Calculated properties

LDA predicts that Sr3HfTi2O9 in Cmmm (at a pressure of 2 GPa) has an a of 5.529 Å, a unit-cell parameter b of 16.59 Å, a cell length c of 3.937 Å, a density ρ of 6.261 g/cm³, an average nearest-neighbor distance of 2.079 Å and a Sr-site bond length averaged over the 12 nearest neighbours of 2.772 Å.
GLLB-SC predicts that anti-K2NiF4-type Ca4P2O (biaxially strained by +2.25% in the (110) plane) has a theoretical smallest valence-to-conduction band gap at the same k-point of 3.136 eV.
PBE gives GaAlN2 in P3m1 (biaxially strained by +2.4% in the (0001) plane) a m_h* (harmonic average over directions) of 0.593 m₀, a strain energy of 16.01 meV/atom and a mean in-plane stress σ_∥ (positive = tensile) of 9.293 GPa.
LDA gives MgCdZnO3 in Cm a theoretical band-gap energy of 0.66 eV.
PBE predicts that Co2CuAg in P3m1 has a density ρ of 9.220 g/cm³, an average nearest-neighbor distance of 2.507 Å, an a of 2.643 Å, a cell length c of 8.615 Å and an Ag-site bond length averaged over the 12 nearest neighbours of 2.719 Å.
PET-MAD-S 1.6 (machine-learned potential) gives potassium yttrium tetrafluoride in R-3m (remark: without LO-TO splitting) an ω_max(Γ) of 453 cm⁻¹.
PBE predicts that TiCuSn in P63mc (+3% shear strain between [1-100] and [11-20]) has a density of states within about 0.2 eV of the Fermi energy of 0.520 states/eV per atom.
PBE gives anatase-type zirconia an energy difference ΔE with respect to the fluorite structure of -64.65 meV/atom.
PBEsol predicts that HfTaN2 in P-6m2 (uniaxial [0001] strain of +1.5%) (remark: without LO-TO splitting) has an ω_max(Γ) of 644 cm⁻¹.
PBE+D3(BJ) gives VSnS4 in P-3m1 (uniaxial [1-100] strain of +2%) a cell volume per atom of 19.8 Å³/atom.
r²SCAN predicts that Co2NiSi6 in I4/mmm (uniaxial [100] strain of +2%, laterally clamped) has a theoretical band-gap energy of 0.00 eV.
When Sr2In2O5 (Ima2) is measured, a = 15.84, b = 6.049, c = 5.81 Å (diffraction, on the paper's own axes). r²SCAN gives brownmillerite-type Sr2In2O5 an a of 15.89 Å, a unit-cell parameter b of 6.079 Å, a cell length c of 5.846 Å, a density ρ of 5.702 g/cm³, an average nearest-neighbor distance of 2.169 Å and a minimum distance from Sr to its nearest neighbors of 2.487 Å.
PBE+SOC predicts that MgHgTe10 in C2/m (at a pressure of 2 GPa) has a density of states within about 0.4 eV of the Fermi energy of 0.355 states/eV per atom.
As measured, Fe0.25Co0.25Ni0.25Pt0.25 (alloy, Fm-3m) has a saturation moment per atom of 1.456 μB (50 K, isothermal magnetization curve). PBEsol gives FeCoPtNi in Pmmm a total magnetic moment per atom of 1.37 μ_B/atom.
PBE gives a nanosheet of WZrS3Se (same cell size and shape as WMoS3Se) (remark: doubtful) a workfunction of 5.60 eV.
mBJ predicts that zinc metasilicate in C2/m has a theoretical band-gap energy of 4.40 eV.